{"formula": "trigonal Ni2Ga3", "sg": "P-3m1, no. 164", "xc": "r2SCAN meta-GGA", "volume [Å³/atom]": 13.6, "experiment": "volume = 13.89 Å³/atom (diffraction)"}